Simulation summary

With r2SCAN, we obtain for HfTi₂Sb (space group P4₂/mmc) (remark: the magnetic order is undecided) a largest site-resolved magnetic moment of 0.72 μB, a magnetisation μ0M of 0.35 T, a magnitude of the spin polarisation P at the Fermi energy of 1 % and an energy advantage of parallel spin alignment over the best alternative arrangement of 0.0 meV per magnetic atom.
With r2SCAN, we obtain for SrLa2Co (space group R3m) (remark: the magnetic order is undecided) a largest site-resolved magnetic moment of 0.09 μB, a magnetisation μ0M of 0.03 T and a magnitude of the spin polarisation P at the Fermi energy of 18 %.
With rev-vdW-DF2, we obtain for Ho₂Hg (space group I4/mmm) (remark: 4f moments left out) a largest site-resolved magnetic moment of 0.20 μB, a magnetisation μ0M of 0.13 T, a magnitude of the spin polarisation P at the Fermi energy of 21 % and an energy advantage of parallel spin alignment over the best alternative arrangement of 8 meV per magnetic atom.
With r²SCAN+U, we obtain for NaCo2(SeO4)2(OH)·H2O (space group Cm) a largest site-resolved magnetic moment of 2.59 μB, a magnetisation μ0M of 0.00 T and an energy advantage of parallel spin alignment over the best alternative arrangement of -3 meV per magnetic atom.
With r2SCAN, we obtain for Hf₆FeGa₂ (space group P6̄2m) a largest site-resolved magnetic moment of 1.26 μB, a magnetisation μ0M of 0.00 T, a magnitude of the spin polarisation P at the Fermi energy of 0.00 % and an energy advantage of parallel spin alignment over the best alternative arrangement of -13 meV per magnetic atom.
With r2SCAN, we obtain for Th3Ga4 (space group Immm) (remark: the magnetic order is undecided) a largest site-resolved magnetic moment of 0.16 μB, a magnetisation μ0M of 0.07 T, a magnitude of the spin polarisation P at the Fermi energy of 20 % and an energy advantage of parallel spin alignment over the best alternative arrangement of 5 meV per magnetic atom.
With r2SCAN, we obtain for Sr₅Tl₃ (space group I4/mcm) a largest site-resolved magnetic moment of 0.20 μB, a magnetisation μ0M of 0.00 T, a magnitude of the spin polarisation P at the Fermi energy of 0.00 % and an energy advantage of parallel spin alignment over the best alternative arrangement of -16 meV per magnetic atom.
Calculations on CaFeV(P₂O₇)₂ (space group P1) with r²SCAN+U (remark: the magnetic order is undecided) yield a largest site-resolved magnetic moment of 4.04 μB, a magnetisation μ0M of 0.13 T and an energy advantage of parallel spin alignment over the best alternative arrangement of -3 meV per magnetic atom.
Calculations on Mn₂CoSn₃ (space group Cmmm) with r2SCAN yield a largest site-resolved magnetic moment of 3.46 μB, a magnetisation μ0M of 0.81 T, a magnitude of the spin polarisation P at the Fermi energy of 11 % and an energy advantage of parallel spin alignment over the best alternative arrangement of 12 meV per magnetic atom.
Calculations on Co₃B (space group I4̄) with r2SCAN yield a largest site-resolved magnetic moment of 1.77 μB, a magnetisation μ0M of 1.43 T, a magnitude of the spin polarisation P at the Fermi energy of 61 % and an energy advantage of parallel spin alignment over the best alternative arrangement of 80 meV per magnetic atom. As measured, Co3B (Fe3C type, Pnma) has a saturation moment per atom of 0.833 μB. As measured, Co3B (Pnma) has an ordered moment of 1.116 μB (for Co, saturation magnetization).
Calculations on CoBe₃ (space group I4/mmm) with r2SCAN yield a largest site-resolved magnetic moment of 1.07 μB, a magnetisation μ0M of 0.35 T, a magnitude of the spin polarisation P at the Fermi energy of 99 % and an energy advantage of parallel spin alignment over the best alternative arrangement of 13 meV per magnetic atom.
With r2SCAN, we obtain for TiFe₂B₄ (space group Immm) (remark: the magnetic order is undecided) a largest site-resolved magnetic moment of 2.26 μB, a magnetisation μ0M of 0.89 T, a magnitude of the spin polarisation P at the Fermi energy of 9 % and an energy advantage of parallel spin alignment over the best alternative arrangement of 4 meV per magnetic atom.
With r2SCAN, we obtain for Nb2Mn3Si (space group P63/mmc) (remark: the magnetic order is undecided) a largest site-resolved magnetic moment of 2.12 μB, a magnetisation μ0M of 0.00 T, a magnitude of the spin polarisation P at the Fermi energy of 0.00 % and an energy advantage of parallel spin alignment over the best alternative arrangement of -42 meV per magnetic atom.
Calculations on lithiated spinel LiTiO₂ with r2SCAN yield a largest site-resolved magnetic moment of 0.51 μB, a magnetisation μ0M of 0.00 T, a magnitude of the spin polarisation P at the Fermi energy of 0.00 % and an energy advantage of parallel spin alignment over the best alternative arrangement of -8 meV per magnetic atom.
With r2SCAN, we obtain for hexagonal FeInO3 (space group P63/mmc) a largest site-resolved magnetic moment of 3.68 μB, a magnetisation μ0M of 0.00 T and an energy advantage of parallel spin alignment over the best alternative arrangement of -272 meV per magnetic atom.
With r2SCAN, we obtain for Cr₂₃C₆ (space group Fm3̄m) (remark: the magnetic order is undecided) a largest site-resolved magnetic moment of 2.40 μB, a magnetisation μ0M of 0.06 T and a magnitude of the spin polarisation P at the Fermi energy of 7 %.
Calculations on SrCaMnTiO₆ (space group Pma2) with r²SCAN+U yield a largest site-resolved magnetic moment of 2.53 μB, a magnetisation μ0M of 0.00 T and an energy advantage of parallel spin alignment over the best alternative arrangement of -24 meV per magnetic atom.
Calculations on CaRh3C (space group Pm-3m) with r2SCAN (remark: the magnetic order is undecided) yield a largest site-resolved magnetic moment of 0.14 μB, a magnetisation μ0M of 0.07 T, a magnitude of the spin polarisation P at the Fermi energy of 3 % and an energy advantage of parallel spin alignment over the best alternative arrangement of 0.0 meV per magnetic atom.
Calculations on Co₂Ni₄Cu (space group R3̄m) with PBEsol (remark: the magnetic order is undecided) yield a largest site-resolved magnetic moment of 1.69 μB, a magnetisation μ0M of 0.90 T, a magnitude of the spin polarisation P at the Fermi energy of 70 % and an energy advantage of parallel spin alignment over the best alternative arrangement of 2 meV per magnetic atom.
Calculations on Ba₃Ni₂O₆ (space group I4/mmm) with r2SCAN (remark: the magnetic order is undecided) yield a largest site-resolved magnetic moment of 0.92 μB, a magnetisation μ0M of 0.00 T, a magnitude of the spin polarisation P at the Fermi energy of 0.00 % and an energy advantage of parallel spin alignment over the best alternative arrangement of -3 meV per magnetic atom.
With r²SCAN+U, we obtain for CaLa2Cu2O6 (space group I4/mmm) a largest site-resolved magnetic moment of 0.58 μB, a magnetisation μ0M of 0.00 T and an energy advantage of parallel spin alignment over the best alternative arrangement of -182 meV per magnetic atom.
With r2SCAN, we obtain for VOs (space group Pm3̄m) a largest site-resolved magnetic moment of 0.82 μB, a magnetisation μ0M of 0.31 T, a magnitude of the spin polarisation P at the Fermi energy of 65 % and an energy advantage of parallel spin alignment over the best alternative arrangement of 41 meV per magnetic atom.
With r²SCAN+U, we obtain for NaCrO₂ (space group P6₃/mmc) a largest site-resolved magnetic moment of 2.44 μB, a magnetisation μ0M of 0.00 T and an energy advantage of parallel spin alignment over the best alternative arrangement of -22 meV per magnetic atom.
With r2SCAN, we obtain for Ag₂CuCoO₄ (space group P2/m) a largest site-resolved magnetic moment of 0.93 μB, a magnetisation μ0M of 0.00 T and an energy advantage of parallel spin alignment over the best alternative arrangement of -5 meV per magnetic atom.
With r²SCAN+U, we obtain for MnF3 (space group C2/c) a largest site-resolved magnetic moment of 3.31 μB, a magnetisation μ0M of 0.92 T and an energy advantage of parallel spin alignment over the best alternative arrangement of 8 meV per magnetic atom. In experiments on it, the ordered moment is 4 μB (monoclinic, for Mn, 4.2 K).
Calculations on Mn(IO₃)₂ (space group P2₁) with r²SCAN+U yield a largest site-resolved magnetic moment of 4.23 μB, a magnetisation μ0M of 0.00 T and an energy advantage of parallel spin alignment over the best alternative arrangement of -4 meV per magnetic atom. Experiment gives it an ordered moment of 4.47 μB (for Mn, 1.6 K, neutron powder diffraction).
With r2SCAN, we obtain for Fe₁₄CoAl (space group Cmmm) a largest site-resolved magnetic moment of 2.83 μB, a magnetisation μ0M of 2.38 T, a magnitude of the spin polarisation P at the Fermi energy of 37 % and an energy advantage of parallel spin alignment over the best alternative arrangement of 99 meV per magnetic atom.
Calculations on ordered Hf₀.₇₅Ti₀.₂₅N (space group Pm3̄m) with r2SCAN yield a largest site-resolved magnetic moment of 0.24 μB, a magnetisation μ0M of 0.00 T, a magnitude of the spin polarisation P at the Fermi energy of 0.00 % and an energy advantage of parallel spin alignment over the best alternative arrangement of -13 meV per magnetic atom.
With r2SCAN, we obtain for Ba₅Ag₂ (space group C2/c) (remark: the magnetic order is undecided) a largest site-resolved magnetic moment of 0.06 μB, a magnetisation μ0M of 0.02 T and a magnitude of the spin polarisation P at the Fermi energy of 11 %.
With r2SCAN, we obtain for ScMg₂Al (space group P4mm) (remark: the magnetic order is undecided) a largest site-resolved magnetic moment of 0.28 μB, a magnetisation μ0M of 0.06 T, a magnitude of the spin polarisation P at the Fermi energy of 2 % and an energy advantage of parallel spin alignment over the best alternative arrangement of -1 meV per magnetic atom.
Calculations on CrO₂ (space group Pnma) with r²SCAN+U yield a largest site-resolved magnetic moment of 1.88 μB, a magnetisation μ0M of 0.75 T, a magnitude of the spin polarisation P at the Fermi energy of 100 % and an energy advantage of parallel spin alignment over the best alternative arrangement of 68 meV per magnetic atom. When CrO2 (rutile, P42/mnm) is measured, the saturation magnetisation is 0.647 T (293 K).
Calculations on BiMnO3 (space group C2/c) with r2SCAN yield a largest site-resolved magnetic moment of 3.81 μB, a magnetisation μ0M of 0.76 T and an energy advantage of parallel spin alignment over the best alternative arrangement of 55 meV per magnetic atom. As measured, it has a saturation moment per atom of 0.72 μB (monoclinic perovskite). As measured, BiMnO3 (monoclinic perovskite, C2) has an ordered moment of 3.2 μB (for Mn, 20 K, neutron powder diffraction).